Simulation summary

Compound  Space group  Case  Theory  Remark  Result  expt.
Pt-Cu compound Pt7Cu  Fm-3m, no. 225  +3% biaxial strain in the (001) plane, other dimensions held  DFT-LDA  -  density of electronic states g(E) within roughly 0.2 eV on either side of the Fermi level 1.378 states/eV per atom  -
NaCl-type neptunium arsenide  -  -  HSE  -  density of electronic states g(E) within roughly 0.2 eV on either side of the Fermi level 0.636 states/eV per atom; spin polarisation in the vicinity of the Fermi level 70.77 %; highest spin magnetic moment among all atomic sites 3.434 μB  ordered moment 2.5 μB (NaCl type, single crystal, for Np, field-induced ferromagnetic state at 50 kOe, neutron diffraction)
zinc aluminum boride (ZnAl2B6)  P6/mmm, no. 191  on the lattice of MgAl2B6  AM05  -  density of electronic states g(E) within roughly 0.2 eV on either side of the Fermi level 0.106 states/eV per atom  -
barium silver aluminum telluride (BaAg2AlTe4)  I-42m, no. 121  on the lattice of BaAg2AlSe4  r²SCAN  -  density of electronic states g(E) within roughly 0.2 eV on either side of the Fermi level 0.302 states/eV per atom  -
NaCl-type gallium(III) arsenide  -  -  GGA-PBEsol  -  density of electronic states g(E) within roughly 0.2 eV on either side of the Fermi level 0.536 states/eV per atom; mean magnitude of the group velocity on the Fermi surface 9.535 10⁵ m/s  -
Mn-Ga compound MnGa4  Im-3m, no. 229  -  r²SCAN  not the ground state  density of electronic states g(E) within roughly 0.2 eV on either side of the Fermi level 0.281 states/eV per atom; spin polarisation in the vicinity of the Fermi level 68.29 %; highest spin magnetic moment among all atomic sites 1.149 μB  ordered moment 0.8 μB (cubic PtHg4 type, for Mn, 1.5 K, neutron powder diffraction)
Nb-W-Mo compound NbW3Mo  Fmm2, no. 42  -  DFT-LDA  -  density of electronic states g(E) within roughly 0.2 eV on either side of the Fermi level 0.457 states/eV per atom  -
Mn3Sn  Pm-3n  -  r2SCAN+rVV10  not the ground state  density of electronic states g(E) within roughly 0.2 eV on either side of the Fermi level 0.595 states/eV per atom; spin polarisation in the vicinity of the Fermi level -65.55 %; highest spin magnetic moment among all atomic sites 3.811 μB  Mn3Sn (hexagonal, AB-stacked breathing kagome, P63/mmc): ordered moment 3 μB (for Mn, neutron diffraction)
Ir-Cu-Al compound IrCu3Al3  R3m, no. 160  -  OFR2  -  density of electronic states g(E) within roughly 0.2 eV on either side of the Fermi level 0.356 states/eV per atom  -
gadolinium oxide (GdO2)  Fm-3m, no. 225  -  HISS  -  density of electronic states g(E) within roughly 0.2 eV on either side of the Fermi level 0.627 states/eV per atom; spin polarisation in the vicinity of the Fermi level 100 %; highest spin magnetic moment among all atomic sites 6.940 μB; total energy with respect to the C2/m structure 578.3 meV atom⁻¹  -
InTe  Fm-3m  -  DFT-LDA  -  density of electronic states g(E) within roughly 0.2 eV on either side of the Fermi level 0.441 states/eV per atom; mean magnitude of the group velocity on the Fermi surface 10.53 10⁵ m/s  -
Y4O3  I4/mmm  -  HSE  -  density of electronic states g(E) within roughly 0.2 eV on either side of the Fermi level 0.413 states/eV per atom  -
palladium nickel silicide (PdNiSi)  P4/nmm, no. 129  -  AM05+SOC  -  density of electronic states g(E) within roughly 0.2 eV on either side of the Fermi level 0.139 states/eV per atom  -
Ti-Sn compound Ti2Sn  P63/mmc, no. 194  +2.4% biaxial strain in the (10-10) plane  r2SCAN+SOC  -  density of electronic states g(E) within roughly 0.2 eV on either side of the Fermi level 0.554 states/eV per atom; E(ε) − E(0) 14.60 meV atom⁻¹; average in-plane stress (tensile positive) 5.130 GPa  -
Zr2Ti4GeAs2  Amm2  +1% biaxial strain in the (001) plane  WC  -  density of electronic states g(E) within roughly 0.2 eV on either side of the Fermi level 0.512 states/eV per atom  -
In  Pa-3  -  GGA-PBEsol  -  density of electronic states g(E) within roughly 0.2 eV on either side of the Fermi level 0.449 states/eV per atom  -